DFT results

formula	space group	method	result	measured
hexagonal Mg₁₅Ga	P6̄m2	r2SCAN meta-GGA	mean Bader basin volume (Mg) 14.6 Å³; mean Bader basin volume (Ga) 44.9 Å³	-
monoclinic CaZrTi₂O₇	C2/c	HSE06 hybrid DFT	calculated least direct gap 4.65 eV; calculated band gap with spin-orbit coupling 4.60 eV	-
cubic Zr₆Pd₇Al₁₆	Fm3̄m	r2SCAN meta-GGA	states at the Fermi level per eV per atom of its element (Zr 4d) 0.59; states at the Fermi level per eV per atom of its element (Pd 4d) 0.080; states at the Fermi level per eV per atom of its element (Al 3p) 0.15	-
cubic La₃Pt₆Zn₂	Im3̄m	r2SCAN meta-GGA	wavelength (dip in reflectance) 430 nm; reflectance (dip in reflectance) 43 %	-
tetragonal Sc₃ZrGa₁₂	P4/mmm	r2SCAN meta-GGA	mean Bader charge (Sc) 1.40 e; mean Bader charge (Zr) 1.29 e; mean Bader charge (Ga) -0.46 e	-
triclinic C₁₆H₃₀CrO₄P₂	P1̄	r2SCAN+rVV10	electron effective mass 14.00 electron masses	-
La6Se5	C2/m	r2SCAN+rVV10	absorption of a small sphere in water (400 to 700 nm) 35 μm²/μm³; absorption of a small sphere in water (700 to 1350 nm) 12 μm²/μm³	-
rhombohedral Sc₂AlVO₆	R3	r2SCAN+U	calculated band gap 1.53 eV	-
orthorhombic TaNb₂WSe₈	Imm2	r2SCAN+rVV10	calculated band gap 0.00 eV	-
Mg5Ni4Cu	P4/mmm	r2SCAN meta-GGA	resistivity times mean free path along worst axis 16.3 ×10⁻¹⁶ Ω m²	-
LiCoGeO4	Imma	r2SCAN+U	nearest neighbours (Ge–O) 1.87 Å; nearest neighbours (Co–O) 1.92 Å; nearest neighbours (Li–O) 1.92 Å	-
monoclinic La₃Al₂Ge₄	C2/m	r2SCAN meta-GGA	electrons per atom (filled shells, La 5d) 2.2; band centre from the Fermi level (filled shells, La 5d) -2.31 eV; electrons per atom (filled shells, La 4f) 0.2; band centre from the Fermi level (filled shells, La 4f) -1.67 eV; electrons per atom (filled shells, Al 3p) 2.0; band centre from the Fermi level (filled shells, Al 3p) -3.50 eV	-
triclinic SrCu(HF₂)F₄	P1̄	r2SCAN meta-GGA	electron density of states mass 17 m_e; effective density of conduction states at 300 K 1.7e+21 per cm³; hole mass 9.1 m_e; hole density of states mass 10 m_e; effective density of valence states at 300 K 8.5e+20 per cm³; distance to the next valence band 0.08 eV	-
orthorhombic CaCu₄Si₂	Cmmm	r2SCAN meta-GGA	interband ε2 (0.5 eV) 29; interband ε2 (0.75 eV) 23; interband ε2 (1 eV) 16; interband ε2 (1.25 eV) 13; interband ε2 (1.5 eV) 12; interband ε2 (2 eV) 8.6	-
orthorhombic BaPd₂GaAl₂	Cmcm	r2SCAN meta-GGA	width of hyperbolic range 0.00 eV; mean interband ε2 from 800 to 2500 nm 34	-
rhombohedral BaCaAg₁₇	R3m	r2SCAN meta-GGA	formation energy -0.09 eV per atom	-
NiPdSn4	P4/mmm	r2SCAN meta-GGA	formation energy -0.23 eV per atom	-
rhombohedral Hf₃TiN₄	R3̄m	r2SCAN meta-GGA	reflectance (450 nm) 71 %; reflectance (550 nm) 87 %; reflectance (633 nm) 92 %; reflectance (650 nm) 92 %	-
tetragonal NiGe	P4/nmm	r2SCAN meta-GGA	resistivity times mean free path along worst axis 14.5 ×10⁻¹⁶ Ω m²	-
orthorhombic MgRhCuIn	Pmmm	r2SCAN meta-GGA	mean Bader charge (Mg) 1.59 e; mean Bader charge (Rh) -1.27 e; mean Bader charge (Cu) -0.56 e; mean Bader charge (In) 0.24 e	-
trigonal Ba₃Bi₂CdO₉	P3̄m1	r2SCAN meta-GGA	formation energy -1.94 eV per atom	-
monoclinic Sr₂SiS₄	P2₁/m	HSE06 hybrid DFT	calculated band gap 3.96 eV	optical gap = 4.35 eV (roughly, the onset of absorption, at an unstated temperature, by diffuse reflectance, on a powder)
Li2YBiS4	P2/m	r2SCAN meta-GGA	mean Bader charge (Li) 0.91 e; mean Bader charge (Y) 2.02 e; mean Bader charge (Bi) 1.39 e; mean Bader charge (S) -1.31 e	-
monoclinic NaFeN	P2₁/c	r2SCAN + spin-orbit coupling	magnetic anisotropy constant 0.22 MJ/m³; magnetic anisotropy energy 0.059 meV per magnetic atom	-